Simulation summary

When monoclinic Ba₂Mg₆Si₂Ge (Cm) is calculated with r²SCAN-L (remark: doubtful: it includes the strain energy of another functional's geometry), the enthalpy of formation is -0.31 eV atom⁻¹.
When tetragonal FeBiO₄ (I4₁/a) (at a pressure of 6 GPa) is calculated with HSE12 (remark: doubtful: the result may owe much to the strain of another method's geometry), the magnetic moment per atom is 0.51 μB per atom.
We ran LDA on cubic CoPt₇ (Fm3̄m) (-1% (001) biaxial strain) (remark: doubtful) and found that its magnetic moment per atom is 0.44 μB per atom.
We ran mBJ on orthorhombic LaAuO₂ (Pnnm) (+1% (010) biaxial strain) and found that its computed band gap is 3.17 eV.
When rhombohedral Cs₃RhCl₆ (R3̄) is calculated with PBEsol, the volume is 32.7 Å³/atom.
When Au (Fm-3m) (+2.4% uniaxial strain along [110]) is calculated with r2SCAN, the volume is 17.6 Å³/atom. When unstrained Au (Fm-3m) is measured, the volume is 16.88 Å³/atom (293 K, diffraction).
We ran PBEsol on Zr3Bi2P (Cmcm) (remark: without LO-TO splitting) and found that its top zone-centre optical mode is 312 cm-1.
We ran HISS on triclinic C₁₀H₁₈Br₂N₄S₂Sn (P1̄) (-2.4% strain applied along the [010] axis) (remark: doubtful: the cells may differ in a second way, such as a distortion that only some of them made, so their differences needn't come from the stated change) and found that its effective mass of electrons is 2.65 m₀.
When tetragonal TaW₆Co (P4/mmm) (fixed TaW₆Mo cell) is calculated with rev-vdW-DF2, the DOS near E_F (about ±0.2 eV) is 0.741 states/eV per atom, the spin polarization P close to the Fermi level is -17.35 % and the maximum spin magnetic moment on a single atom is 1.273 μB.
We ran HSE06+D3 on monoclinic ZrPt₂Se₆ (C2/m) and found that its unit-cell parameter a is 14.03 Å, its b-axis length is 3.721 Å, its c-axis lattice parameter is 8.219 Å, its crystallographic density D_x is 7.693 g/cm³, its avg. NN distance r_NN is 2.524 Å and its ∠(a, c) of the conventional cell is 106.0 °.
When rhombohedral Pt₂Pb₅ (R3̄m) is calculated with MACE-MPA-0 (machine-learned potential), the Voigt–Reuss–Hill shear modulus is 12.91 GPa, the Hill-averaged Young's modulus is 35.68 GPa, the second-order elastic constant C11 is 69.94 GPa, the second-order elastic constant C12 is 37.85 GPa, the second-order elastic constant C13 is 45.91 GPa and the second-order elastic constant C33 is 54.56 GPa.
When trigonal KInBiH (P3m1) is calculated with vdW-DF2, the enthalpy of formation is -0.27 eV atom⁻¹.
We ran PBEsol on orthorhombic Cu₄Cd₂HfSnS₈ (Amm2) (-0.8% strain applied along the [100] axis) and found that its elastic strain energy is 0.321 meV atom⁻¹ and its tension-positive uniaxial stress is -0.557 GPa.
We ran AM05 on tetragonal Ca₂Ir₄InSi₃ (P4̄m2) and found that its DOS near E_F (about ±0.2 eV) is 0.401 states/eV per atom.
We ran PBEsol on tetragonal Sc₅Co₄Ge (P4/mmm) (fixed Sc₅Co₄Sn cell) and found that its DOS near E_F (about ±0.2 eV) is 0.504 states/eV per atom.
When tetragonal TaNb₂Mn₃ (I4/mmm) is calculated with BEEF-vdW, the volume is 14.4 Å³/atom.